Crystal  Space group  System  observed  Method  Result
ScAg<sub>2</sub>Al  #225  -  -  r²SCAN, from the Fermi surface  average Drude plasma frequency 4.90 eV
FeCo<sub>2</sub>B  #62  -  -  r²SCAN  bulk modulus 233 GPa
Mg<sub>2</sub>HgTe<sub>3</sub>  #9  -  -  AMSET without the carriers' screening of phonons (r²SCAN's bands fitted to HSE06's, with spin-orbit coupling)  AMSET hole drift mobility at T = 600 K 10 cm²/Vs; AMSET-calculated p-type power factor maximized over carrier concentration at 600 K 7.9 μW/(cm K²); p-type Seebeck coefficient S (10¹⁹ cm⁻³, 600 K, AMSET) 415 uV/K; maximum p-type thermoelectric figure of merit at 600 K (assumed κ<sub>L</sub>) 0.37; hole mobility μ<sub>h</sub> at 600 K along the second-highest-mobility axis (AMSET) 9 cm²/Vs; inverse hole lifetime due to polar phonons in the impurity-free crystal at 600 K 221.4 per ps
Sc<sub>2</sub>Si<sub>3</sub>  #43  -  -  r²SCAN  ρ 3.50 g cm⁻³; formation energy with respect to competing phases 87 meV per atom; energy of cohesion 5.02 eV/atom; DOS at E<sub>F</sub> 0.33 per eV per atom
KCuMnSe3  P21/m  (001) surface  -  r²SCAN  vacuum work function 5.49 eV
ThCo<sub>2</sub>Ni<sub>3</sub>  #65  -  -  r²SCAN  volume 13.9 Å³ per atom
ZrRhSb  F-43m  -  -  HSE06  lattice thermal conductivity along the most conductive direction at 300 K from the Boltzmann transport equation with HSE06 22.26 W m⁻¹ K⁻¹
ZnAlSbTe  R3m  -  -  r²SCAN  ρ 4.88 g cm⁻³; formation energy with respect to competing phases 9 meV per atom; energy of cohesion 2.87 eV/atom
Fe3Pt  P63/mmc  -  Fe3Pt (Cu3Au (L1_2) type, ordered, Pm-3m): saturation moment per atom = 2.2 μB (extrapolated to 0 K, magnetization); Fe3Pt (Pm-3m): ordered moment = 2.7 μB (for Fe)  r²SCAN  maximum on-site magnetic moment 3.11 Bohr magnetons; μ<sub>0M</sub> 2.08 T; Fermi-level spin polarization magnitude 60 %; energy gain of the FM state over the most stable alternative spin configuration 92 meV per magnetic atom
ScHf<sub>4</sub>TaGe<sub>4</sub>  #6  -  -  r²SCAN  shear modulus μ 92 GPa; Young modulus 228 GPa
In3GaP4  P-43m  -  -  Boltzmann equation in r²SCAN  r2SCAN BTE coherent share of κ<sub>lat</sub> at 300 K 0.00 %; κ<sub>L</sub> anisotropy (max/min) at 300 K from the r²SCAN phonon BTE 1.00; minimum principal component of κ<sub>ph</sub>(300 K) from the BTE at the r²SCAN level 48.95 W m⁻¹ K⁻¹; mean fractional phonon linewidth at T = 300 K from r²SCAN Boltzmann transport calculations 0.30 %; directionally averaged lattice thermal conductivity κ<sub>L</sub> at 300 K from the r2SCAN phonon BTE 48.95 W m⁻¹ K⁻¹
Sr<sub>2</sub>Cu<sub>2</sub>In (011) surface  #71  -  -  PBEsol  E<sub>surf</sub> 0.68 J m-2
Ba3Pt7B2  R-3m  (01-18) surface  -  r²SCAN  E<sub>surf</sub> 0.84 J m-2
AuGaSe2  Cc  -  -  r²SCAN with spin-orbit coupling  r2SCAN spin splitting at the valence band maximum 11 meV; coefficient of the k-linear term in the valence-band-edge spin splitting calculated with r2SCAN 0.22 eV Å; Rashba contribution to the spin texture at the valence band edge (r2SCAN) 86 %; fraction of the valence-band-edge spin texture along a single axis (r2SCAN) 75 %; overall single-axis fraction of the VBM spin texture (r2SCAN) 73 %
Sc2Ti2N3  I4/mmm  -  -  r²SCAN  ΔH<sub>f</sub> -1.72 eV/atom
CaLaFeMoO<sub>6</sub>  #7  -  -  derived from displacements and Berry phases for the dielectric response (r²SCAN+U)  mean wavenumber of the polar vibrational modes 197 1/cm
Bi4GeS7  P-3m1  -  -  HSE06+D3  calculated band-gap energy 1.06 eV
SnSiO<sub>4</sub>  #152  -  -  r²SCAN with the gap of HSE06, with independent particles  maximum principal long-wavelength index of refraction 1.67; oscillator energy in the single-oscillator model of refractive index dispersion 11.0 eV
Ag2InGaSe4  I-4  -  -  r²SCAN  shear modulus μ 15 GPa; Young modulus 42 GPa
Fe3Co4Al  P4/mmm  -  -  r²SCAN  ΔH<sub>f</sub> -0.31 eV/atom
GeMoO<sub>4</sub>  #109  -  -  Boltzmann equation in r²SCAN  r2SCAN BTE coherent share of κ<sub>lat</sub> at 300 K 2.38 %; mean fractional phonon linewidth at T = 300 K from r²SCAN Boltzmann transport calculations 1.15 %
Al<sub>2</sub>SiSe  #122  -  -  HSE06  net magnetic moment μ 0.00 Bohr magnetons per atom
α-cristobalite silica  -  -  volume = 14.40 Å³/atom (338 K, diffraction)  r²SCAN  volume 14.3 Å³ per atom
naumannite (silver selenide)  -  -  density = 8.2 g/cm³ (orthorhombic), cohesive energy = 2.91 eV per atom (heats of formation)  r²SCAN+rVV10  ρ 8.31 g cm⁻³; formation energy with respect to competing phases -68 meV per atom; energy of cohesion 3.14 eV/atom; DOS at E<sub>F</sub> 0.02 per eV per atom
Zn2SnSiN4  Pmn21  -  -  Boltzmann equation in r²SCAN  off-diagonal share of κ<sub>lat</sub> at 300 K with the r2SCAN meta-GGA 0.40 %; κ<sub>L</sub> anisotropy (max/min) at 300 K from the r²SCAN phonon BTE 1.28; minimum principal component of κ<sub>ph</sub>(300 K) from the BTE at the r²SCAN level 32.26 W m⁻¹ K⁻¹; mean relative phonon linewidth at 300 K (r2SCAN) 0.7 %; directionally averaged lattice thermal conductivity κ<sub>L</sub> at 300 K from the r2SCAN phonon BTE 37.91 W m⁻¹ K⁻¹
Ag<sub>2</sub>CuCoO<sub>4</sub>  #10  -  -  r²SCAN  volume 11.3 Å³ per atom
V<sub>5</sub>Ge<sub>2</sub>B  #140  -  -  r²SCAN  spectral width of the hyperbolic region 0.00 eV; CIE 1976 a,b chroma 5; lightness index L* 78; a* (+ red, − green) 1; color coordinate b* 4; minimum plasma frequency over polarization directions 2.60 eV
α-Al2O3  R-3c  -  -  HSE06  net magnetic moment μ 0.00 Bohr magnetons per atom
PdPtSi<sub>2</sub>  #11  -  -  r²SCAN  net magnetic moment μ 0.00 Bohr magnetons per atom
Cu<sub>3</sub>Ti<sub>4</sub>O<sub>12</sub>  #71  -  -  r²SCAN+U  ΔH<sub>f</sub> -2.26 eV/atom
Pd5CuIn2  P4/mmm  (112) surface  -  r²SCAN  E<sub>surf</sub> 1.30 J m-2
CaRh<sub>2</sub>Si  #62  -  -  r²SCAN  net magnetic moment μ 0.00 Bohr magnetons per atom